DFT results

| crystal | space group | system | theory | result | experiment |
|---|---|---|---|---|---|
| ordered AgGaS1.5Te0.5 | C2, no. 5 | +1.5% biaxial strain parallel to (010) | OFR2 | energy relative to the unstrained cell 1.493 meV/atom; mean in-plane stress, positive in tension 0.859 GPa | - |
| ordered Mg0.2Hg0.4Zn0.4Te | I-4m2, no. 119 | - | DFT (PBEsol) | elastic Debye temperature 170.7 K | - |
| AlB2-type hafnium diboride | P6/mmm, no. 191 | -1% [1-100] uniaxial strain | PET-OMAD-S (machine-learned potential) | volume 9.7 Å³/atom | unstrained HfB2 (P6/mmm): volume 9.90 Å³/atom (diffraction) |
| ZrNiGe2 | P4/nmm, no. 129 | - | DFT (PBEsol) | elastic constant C33 191.7 GPa; elastic constant C44 100.1 GPa; Poisson's ratio (Hill average) 0.255; longitudinal speed of sound in a polycrystal 5.547 km/s; transverse speed of sound in a polycrystal 3.179 km/s; elastic Debye temperature 419.3 K | - |
| SnCdSeTe | Pmc2_1, no. 26 | - | rVV10 | bulk modulus 29 GPa | - |
| BaCu2Si | R-3m | - | SCAN+rVV10 | volume 20.7 Å³/atom | - |
| ordered Zn0.5Cd0.5AlAsO | P2_1, no. 4 | - | r2SCAN meta-GGA | volume 17.5 Å³/atom | - |
| GeS2 (germanium disulfide) | P3_121, no. 152 | -0.75% biaxial strain parallel to (0001) | optB88-vdW | lowest optical phonon at the zone centre (negative if imaginary) 61.06 cm⁻¹ | - |